DFT results

## cobalt monoboride (CoB) (Cmcm, #63)
LDA (VWN) results
D(E) averaged from about 0.2 eV below to about 0.2 eV above EF: 0.354 states/eV per atom
avg. Fermi velocity vF: 3.193 10⁵ m/s

## BeZn₃Te₄ (P3m1, #156)
r²SCAN results
V/N: 27.1 Å³/atom

## NaMgSb (P4/nmm, #129)
PET-OMat-S+D3(BJ) (machine-learned potential) results
isotropic average of the lattice thermal conductivity tensor at room temperature: 2.626 W m-1 K-1
κ_lat ⊥ c at room temperature: 3.089 W m-1 K-1
lattice thermal conductivity parallel to c (300 K): 1.700 W m-1 K-1
average lattice thermal conductivity of the isotopically pure crystal at room temperature: 2.695 W m-1 K-1

## Pd₂CuSn₄ (R3̄m, #166), under an applied pressure of 1 GPa
r²SCAN results
remark: without LO-TO splitting
ω_max(Γ): 219 cm⁻¹

## Hg₇Cu (Fmmm, #69), lattice fixed to that of Ag₇Cu
r²SCAN results
remark: without LO-TO splitting
ω_max(Γ): 177 cm⁻¹

## YScIn₂N₄ (Pmm2, #25)
r²SCAN results
a: 3.332 angstrom
cell length b: 4.723 angstrom
lattice parameter c: 6.548 angstrom
calculated density: 6.760 g/cm^3
mean nearest-neighbour distance: 2.309 angstrom
d_min(N–first shell): 2.283 angstrom

## WRu₂Ir (P4/mmm, #123)
GGA-PBEsol results
minimum optical phonon frequency ω_min at the Γ point (imaginary modes negative): 98.07 cm⁻¹
basal-plane ρe-ph at room temperature: 10.38 micro-ohm cm
phonon contribution to the c-axis resistivity at room temperature: 10.69 micro-ohm cm
e-ph coupling constant: 0.409
electron mean free path at room temperature: 8.579 nm

## Tl₂SeBr₆ (I4/m, #87)
GGA-PBEsol results
theoretical band gap: 1.62 eV

## Ti6SeO5 (P-62m), +2% biaxial strain in the (10-10) plane
GFN1-xTB (tight binding) results
remark: without LO-TO splitting
ω_max(Γ): 359 cm⁻¹

## magnesium dioxide (MgO₂) (Pa3̄, #205), -3% [001] uniaxial strain
AM05 results
theoretical band gap: 3.90 eV
observed: MgO2 (Pa-3): optical gap 4.41 eV (nanostructure, UV-Vis absorption)

## ZrPd₅As (P4/mmm, #123)
r²SCAN results
D(E) averaged from about 0.2 eV below to about 0.2 eV above EF: 0.354 states/eV per atom

## Rh₃Al₅ (P4mm, #99)
HSE results
theoretical band gap: 0.00 eV

## niobium metal (Nb) (Cccm, #66)
HSE results
D(E) averaged from about 0.2 eV below to about 0.2 eV above EF: 0.752 states/eV per atom

## NiAuIn₄ (P4/mmm, #123)
GGA-PBEsol results
D(E) averaged from about 0.2 eV below to about 0.2 eV above EF: 0.372 states/eV per atom
direction-averaged ωp: 7.053 eV
Drude ħω_p (ab-plane component): 7.231 eV
bare c-axis plasma frequency ωp,c: 6.683 eV
(ρλ)_avg over directions: 10.73 10⁻¹⁶ Ω m²
product of resistivity and electron mean free path in the ab plane: 10.29 10⁻¹⁶ Ω m²

## CsSnO₆I (P312, #149)
PBE0+SOC results
theoretical band gap: 5.02 eV

## Ti₂PdN (P6₃/mmc, #194)
r²SCAN results
D(E) averaged from about 0.2 eV below to about 0.2 eV above EF: 0.747 states/eV per atom